| Formula | Space group | Case | Theory | Volume [Å³ per atom] | observed |
|---|---|---|---|---|---|
| KBaZrSbO6 | #123 | - | r2SCAN meta-GGA | 13.8 | - |
| Ag12Ti5SnS18 | C2221 | - | r2SCAN+rVV10 | 19.0 | - |
| MgScZrN3 | #12 | - | r2SCAN meta-GGA | 11.4 | - |
| Hf3Pt2CuInSn2 | #44 | - | r2SCAN meta-GGA | 20.8 | - |
| ZnTi28N35 | I4/m | - | r2SCAN meta-GGA | 10.1 | - |
| SnTa4Nb4O21 | #13 | - | r2SCAN meta-GGA | 12.3 | - |
| Na3Ta7O19 | P63/m | no spin | r2SCAN meta-GGA | 11.9 | - |
| K2CuAl13Te20 | #1 | - | r2SCAN+rVV10 | 32.1 | - |
| Y2AsO2 | P42/mnm | - | r2SCAN meta-GGA | 19.2 | - |
| Pb2MgCl6 | #147 | - | r2SCAN+rVV10 | 24.4 | - |
| LuY4Co4Al3 | #26 | - | r2SCAN meta-GGA | 19.4 | - |
| Na4Sn3GeP4 | #156 | - | r2SCAN+rVV10 | 24.4 | - |
| Ti6V7C12 | R-3 | - | r2SCAN meta-GGA | 9.8 | - |
| SrGaSbO | #160 | - | r2SCAN+rVV10 | 23.4 | - |
| tantalum(IV) sulfide | #186 | - | r2SCAN+rVV10 | 19.7 | TaS2 (Fmm2): volume = 35.06 Å³/atom (diffraction) |
| K6Ir2O9 | #63 | - | r2SCAN meta-GGA | 17.7 | - |
| ZrTa2C3 | #194 | - | r2SCAN meta-GGA | 11.9 | - |
| CsLaIr4Ge2Si2 | #99 | - | r2SCAN meta-GGA | 21.6 | - |
| Sc2ON2H2 | #164 | - | vdW-DF-cx | 10.4 | - |
| Zr3PS4 | #166 | - | DFT (PBEsol) | 21.2 | - |
| CaFeSb2 | P4/nmm | - | r2SCAN meta-GGA | 24.6 | - |
| Mn3Pd5CuPb | #25 | - | r2SCAN meta-GGA | 15.6 | - |
| Bi3Zn2Ta3O14 | R-3m | - | HSE06 hybrid DFT | 12.8 | - |
| Li2Mg3W5N10 | #160 | - | r2SCAN meta-GGA | 9.7 | - |
| Ta4BTe8 | Pbam | - | r2SCAN meta-GGA | 27.7 | volume = 25.30 Å³/atom (diffraction) |
| CaMgPt6 | #225 | - | r2SCAN meta-GGA | 16.0 | - |
| Lu16Zr15PO55N | #6 | - | r2SCAN meta-GGA | 15.5 | - |
| LiCu3 | #59 | - | r2SCAN meta-GGA | 11.6 | - |
| NiZrTe2 | #53 | - | r2SCAN meta-GGA | 25.9 | - |
| W2O5 | P-1 | - | r2SCAN meta-GGA | 11.6 | - |
| Be3ScN3 | P-31m | - | r2SCAN meta-GGA | 8.3 | - |
| orthorhombic perovskite lanthanum yttriate | - | - | r2SCAN meta-GGA | 15.3 | - |